Calculated properties

Ce₂RuAlO₆ in #87 by DFT-PBE => ΔE_f -2.6 eV per atom
Au4In in P-6m2 by r2SCAN+rVV10 => ΔE_f 0.0 eV per atom
Sn₅Si₇ in #156 by DFT-PBEsol => ΔE_f 0.2 eV per atom
CsCuF₂ in #166 by SevenNet-0 (machine-learned potential) => ΔE_f -1.6 eV per atom
YPt₅ in #191 by DFT-PBEsol => ΔE_f -0.7 eV per atom
Co₇NiP₄ in #6 by DFT-PBE => ΔE_f -0.5 eV per atom
In₂GaAlSe₆ in #187 by revPBE+D3(BJ) => ΔE_f -0.5 eV per atom
TaSiC₂ in #186 by DFT-PBEsol (remark: doubtful: it includes the strain energy of another functional's geometry) => ΔE_f 0.1 eV per atom
Pt2Al3 in P-3m1 by DFT (LDA) (remark: doubtful: it includes the strain energy of another functional's geometry) => ΔE_f -1.0 eV per atom [measured: formation enthalpy -475 kJ/mol, or -0.9846 eV/atom (quoted from the de Boer and Pretorius compilations)]
PdNi₃In₂ in #187 by RPBE => ΔE_f -0.1 eV per atom
GaSbO₄ in #152 by DFT-PBE => ΔE_f -1.4 eV per atom
CsGeI2Br in C2 by PET-OMat-S (machine-learned potential) => ΔE_f -1.0 eV per atom
TiNb₃Co₈ in #115 by DFT (LDA) (remark: doubtful: it includes the strain energy of another functional's geometry) => ΔE_f -0.2 eV per atom
Cr₂BiBr₂I in #25 by rev-vdW-DF2 => ΔE_f -0.4 eV per atom
HfZrSiO₆ in #156 by DFT-r2SCAN => ΔE_f -3.1 eV per atom
GdCuSn in #186 by PET-OMat-S (machine-learned potential) => ΔE_f -0.6 eV per atom
FeSi-type RuSi by WC => ΔE_f -0.7 eV per atom [measured: RuSi (phase not stated): formation enthalpy -84.5 kJ/mol (298 K)]
CdZnHf₂O₆ in #146 by MACE-MPA-0 (machine-learned potential) => ΔE_f -2.7 eV per atom
cubic perovskite PbSnO₃ by DFT (LDA) (remark: doubtful: it includes the strain energy of another functional's geometry) => ΔE_f -1.6 eV per atom
Mo₆GaAl in #200 by DFT-PBEsol => ΔE_f -0.2 eV per atom
In4P2AsSb in Cm by WC (remark: doubtful: it includes the strain energy of another functional's geometry) => ΔE_f -0.1 eV per atom
HfSe₂, freestanding sheet by DFT-PBE => ΔE_f -1.3 eV per atom
CdMgC₂S₆ in #148 by PET-OMat-S (machine-learned potential) => ΔE_f -0.1 eV per atom
HfTaN₂ in #187 by DFT-PBE => ΔE_f -1.4 eV per atom